Task: estimate the r²SCAN+rVV10 result for half-Heusler ZrNiGe [F-43m].
Answer: volume 16.6 Å³/atom

Task: estimate the r²SCAN+rVV10 result for F2 K2 O11 Sr3 Ti4 [I4/mmm].
Answer: volume 12.6 Å³/atom

Q: What does r²SCAN+rVV10 give for cesium monosilicide [I4_1/acd]?
A: The volume is 36.5 Å³/atom.
Experimentally, CsSi (P-43n) has a volume of 38.53 Å³/atom (293 K, diffraction).

Task: estimate the r2SCAN result for Au2 C2 Ta3 [R-3m].
Answer: volume 14.3 Å³/atom

Q: What does HSE06 give for Bi1 In3 Rh6 S4 [C2/c] (no spin)?
A: The volume is 17.9 Å³/atom.

Task: estimate the r2SCAN result for Pb1 Pd1 Ti2 [P4/nmm].
Answer: volume 20.2 Å³/atom

Task: estimate the r2SCAN result for Ge4 Ir1 Pt3 [P2_1/m].
Answer: volume 16.1 Å³/atom

Task: estimate the r²SCAN+rVV10 result for Rb2AgVSe4 [Fddd].
Answer: volume 30.1 Å³/atom
In experiments on Rb2AgVSe4 (Fddd), the volume is 30.71 Å³/atom (diffraction).

Q: What does r²SCAN+rVV10 give for F6 Pd1 Sr1 [R-3]?
A: The volume is 14.5 Å³/atom.

Task: estimate the r²SCAN+rVV10 result for Ag1 Au1 Ir1 Ni2 Pt2 [Cmmm].
Answer: volume 14.2 Å³/atom

Q: What does r2SCAN give for Au1 Ca2 Pd1 [P4/mmm]?
A: The volume is 22.5 Å³/atom.

Q: What does r²SCAN+rVV10 give for Ac2 As1 P1 [R-3m]?
A: The volume is 32.0 Å³/atom.

Task: estimate the r²SCAN+rVV10 result for SrCd2Sb2 [P-3m1].
Answer: volume 30.2 Å³/atom
In experiments on SrCd2Sb2 (P-3m1), the volume is 30.04 Å³/atom (diffraction).

Q: What does r2SCAN give for Ge5 K1 Ni10 [P4/m]?
A: The volume is 13.6 Å³/atom.

Task: estimate the r²SCAN+rVV10 result for Bi1 Hf2 In1 O16 Ti4 [P2/c].
Answer: volume 11.1 Å³/atom

Q: What does r2SCAN give for O7 Ta2 Zr1 [Pnna]?
A: The volume is 12.3 Å³/atom.

Q: What does r2SCAN give for Ge1 Pt7 [Fm-3m]?
A: The volume is 15.3 Å³/atom.

Task: estimate the rev-vdW-DF2 result for Ba2 Cu2 Si2 Y1 [R-3m].
Answer: volume 27.6 Å³/atom

Task: estimate the r2SCAN result for Y4HfN5 [R-3m].
Answer: volume 13.9 Å³/atom

Task: estimate the r2SCAN result for Co1 Pa1 Sn1 [F-43m].
Answer: volume 21.3 Å³/atom

Task: estimate the r2SCAN result for Cu4 Si1 [I4/m].
Answer: volume 11.6 Å³/atom

Q: What does r2SCAN give for Ge11 Sc16 Se1 [P-4]?
A: The volume is 20.0 Å³/atom.

Task: estimate the r2SCAN result for B1 Co8 Mn2 Pt10 [R-3m].
Answer: volume 13.6 Å³/atom

Task: estimate the r2SCAN result for Mo2 O11 V2 [Pmn2_1].
Answer: volume 13.4 Å³/atom

Task: estimate the r²SCAN+rVV10 result for Cs1 Ga5 Se9 Te3 Zn4 [P1].
Answer: volume 26.3 Å³/atom

Task: estimate the r2SCAN result for PrNdF6 [C2].
Answer: volume 13.0 Å³/atom

Q: What does r2SCAN give for Ge1 N2 Sr1 [P2_1/c]?
A: The volume is 15.2 Å³/atom.

Task: estimate the HSE06+D3 result for Cl1 F2 In1 [Cmcm].
Answer: volume 18.4 Å³/atom

Task: estimate the r2SCAN result for cobalt(III) oxide [Fddd].
Answer: volume 9.2 Å³/atom

Q: What does r2SCAN give for AuZn3 [Pm-3n]?
A: The volume is 15.1 Å³/atom.
Experiment gives it a volume of 15.43 Å³/atom (diffraction).

Q: What does r2SCAN give for Cd5 Mg3 O8 [R-3m]?
A: The volume is 11.7 Å³/atom.

Task: estimate the r2SCAN result for Sr19In13 [P4/m].
Answer: volume 39.1 Å³/atom